HfPtSe6Ti in P312 by DFT-r2SCAN (remark: doubtful: it includes the strain energy of another functional's geometry) => heat of formation -1.04 eV per atom
half-Heusler GePtTi in F-43m, +2% strain applied along the [001] axis by WC => wavenumber of the lowest-lying optical phonon at the Brillouin zone centre (negative if imaginary) 187.8 cm-1
PtTi4Zn in P4/mmm by DFT-PBEsol => intrinsic resistivity at 300 K 38.3 micro-ohm cm
CrB-type YSi in Cmcm, -1.5% biaxial strain in the (100) plane by DFT-HSE06 => wavenumber of the lowest-lying optical phonon at the Brillouin zone centre (negative if imaginary) 155.7 cm-1
AcCuOTe in P4/nmm, (001) in-plane biaxial strain of +2%, no out-of-plane cell relaxation by DFT-PBEsol => E_strain 9.503 meV atom⁻¹, avg. in-plane stress (+ = tension) 3.476 GPa
MgTe in R-3m, -2% strain applied along the [11-20] axis by r2SCAN+D3(BJ) => calculated energy band gap 2.49 eV [experiment: unstrained MgTe (F-43m): band gap 3.6 eV]
Al2CO in R-3m, at 6 GPa by DFT-PBEsol (remark: doubtful) => c-axis component of the lattice thermal conductivity tensor at 300 K 19.13 W m⁻¹ K⁻¹
MgCd4S2Se3 in R3m, -1.5% uniaxial strain along [0001] by r2SCAN+rVV10 => E_strain 1.175 meV atom⁻¹, applied uniaxial stress (σ > 0 for tension) -0.933 GPa
InS3Si in P-31m by rVV10 => heat of formation -0.69 eV per atom
Au3InSb2 in I4/mmm, +5.4% [100]/[001] shear strain by rev-vdW-DF2 => calculated energy band gap 0.00 eV
AgBCo in P4/nmm by DFT-PBEsol => in-plane ρ0 × λ (⊥ c) 11.85 10⁻¹⁶ Ω m², ρλ product along [001] 12.23 10⁻¹⁶ Ω m², Poisson's ratio (Hill) 0.361, polycrystalline longitudinal sound velocity 5.322 km/s, transverse elastic wave velocity in the polycrystal 2.484 km/s, θD from elastic constants 373.6 K
BaLa2Ir in R3m by DFT-r2SCAN => bulk modulus B 22 GPa
O2S in Aea2, P = 1 GPa by rVV10 (remark: without LO-TO splitting) => highest phonon wavenumber at q = 0 (without LO–TO splitting) 1219 cm-1 [experiment: O2S (Aea2) at ambient pressure: highest zone-centre phonon 1322 cm⁻¹ (infrared absorption)]
AlP in P4_2/mnm, -1.5% isotropic strain within the (100) plane by DFT-PBEsol => wavenumber of the lowest-lying optical phonon at the Brillouin zone centre (negative if imaginary) 44.89 cm-1, average high-frequency dielectric constant 8.139, orientationally averaged refractive index in the long-wavelength limit 2.853 [experiment: unstrained AlP (F-43m): electronic permittivity 7.54; unstrained AlP (zincblende, F-43m): refractive index 3 (298 K)]
Al2Bi3Ga3Sb2 in C2, (001) in-plane biaxial strain of +2.4%, no out-of-plane cell relaxation by DFT-HSE06 => calculated energy band gap 0.00 eV
L21 InPd2Zr by PET-OMAD-S (machine-learned potential) => wavenumber of the lowest-lying optical phonon at the Brillouin zone centre (negative if imaginary) 83.88 cm-1
K2NiF4-type Ba2O4Sn, +0.5% strain applied along the [001] axis by DFT-PBEsol => cell volume per atom 16.4 Å³ per atom [experiment: unstrained Ba2O4Sn (I4/mmm): volume 16.17 Å³/atom (diffraction)]
GeS2Y3 in P-3m1 by r2SCAN+D3(BJ)-ATM+SOC => DOS within ~0.2 eV of EF 0.288 states/eV per atom
PdSnF6 in R-3, +1.5% biaxial strain in the (0001) plane by DFT-r2SCAN => wavenumber of the lowest-lying optical phonon at the Brillouin zone centre (negative if imaginary) -38.82 cm-1
F6LiNaZr in P312 by DFT-HSE06 => C33 38.34 GPa, C44 15.58 GPa, Poisson's ratio (Hill) 0.275, polycrystalline longitudinal sound velocity 4.085 km/s, transverse elastic wave velocity in the polycrystal 2.277 km/s, θD from elastic constants 315.4 K
C2SnV3 in P6_3/mmc by DFT-HSE06 => C33 351.3 GPa, C44 72.10 GPa, Poisson's ratio (Hill) 0.300, polycrystalline longitudinal sound velocity 6.798 km/s, transverse elastic wave velocity in the polycrystal 3.634 km/s, θD from elastic constants 534.8 K
CoCuRuTi3 in P4mm by SCAN => DOS within ~0.4 eV of EF 0.840 states/eV per atom
Ti2AlN in P63/mmc, +2.25% shear strain between [0001] and [11-20] by DFT-r2SCAN => DOS within ~0.2 eV of EF 0.445 states/eV per atom, E_strain 2.873 meV atom⁻¹, shear stress 3.136 GPa
V4MoAl in P4/mmm by LAK (remark: doubtful: it includes the strain energy of another functional's geometry) => heat of formation -0.13 eV per atom
AsCoLa in I4_1md by HISS => cell volume per atom 21.8 Å³ per atom
BeSe5Zn4 in I-4 by DFT-r2SCAN => total (electronic + ionic) dielectric constant 9.2
Cd3Rh4Ti in P4/mmm by DFT-PBEsol => DOS within ~0.2 eV of EF 0.453 states/eV per atom, G_Hill 60.65 GPa, E_VRH 163.3 GPa, C11 279.0 GPa, C12 101.4 GPa, C13 155.5 GPa
Pt2Se4Te2Ti in P-3m1 by rVV10 => bulk modulus B 48 GPa
BaCaO6RaS in F-43m by r2SCAN+D3(BJ) (remark: without LO-TO splitting) => highest phonon wavenumber at q = 0 (without LO–TO splitting) 715 cm-1
AgCoIrNi in Pmm2 by DFT-r2SCAN => cell volume per atom 13.7 Å³ per atom
Br6CdSi in R-3 by evGW@r2SCAN => calculated energy band gap 3.30 eV
CaF6LaNa in P3, -2% isotropic strain within the (0001) plane by DFT-PBEsol => cell volume per atom 12.8 Å³ per atom